Calculated properties

We ran DFT-PBEsol on the tin sulfide Sn4S5 (space group I4/m, No. 87) and found that its volume is 23.8 Å³ per atom.
We ran DFT-r2SCAN on Bi2O3 (space group P-421c) and found that its volume is 17.4 Å³ per atom. Measurements on Bi2O3 (P-421c) find a volume of 16.88 Å³/atom (diffraction).
When CaAuAgSi2 (space group F222) is calculated with vdW-DF2, the volume is 21.0 Å³ per atom.
When the platinum cobalt silicide PtCo2Si2 (space group P4/mbm, No. 127) is calculated with DFT-r2SCAN, the volume is 11.6 Å³ per atom.
When the cesium yttrium sulfide CsYS2 (space group R-3m, No. 166) is calculated with PET-OMat-S (machine-learned potential), the volume is 29.4 Å³ per atom.
When AlB2P3 (space group P3m1, No. 156) (at p = 4 GPa) is calculated with DFT-HSE06, the volume is 13.9 Å³ per atom.
When RuRh3 intermetallic (space group I4/mmm, No. 139) is calculated with PET-MAD-S 1.6 (machine-learned potential), the volume is 13.6 Å³ per atom.
When MgSiO3 (space group P21/m) is calculated with r2SCAN+D3(BJ), the volume is 11.0 Å³ per atom. Experimentally, MgSiO3 (Pbca) has a volume of 10.40 Å³/atom (diffraction).
When the lanthanum copper aluminum germanide La3CuAl3Ge2 (space group P-62m, No. 189) is calculated with DFT-r2SCAN, the volume is 22.7 Å³ per atom.
When SrCuPtGa2 intermetallic (space group I-4m2, No. 119) is calculated with DFT-r2SCAN, the volume is 19.6 Å³ per atom.
When LaPt2ZnAg intermetallic (space group F222, No. 22) is calculated with DFT-PBEsol, the volume is 19.5 Å³ per atom.
When ordered CdS0.2Se0.2Te0.6 (space group Cm, No. 8) is calculated with DFT-PBEsol, the volume is 30.8 Å³ per atom.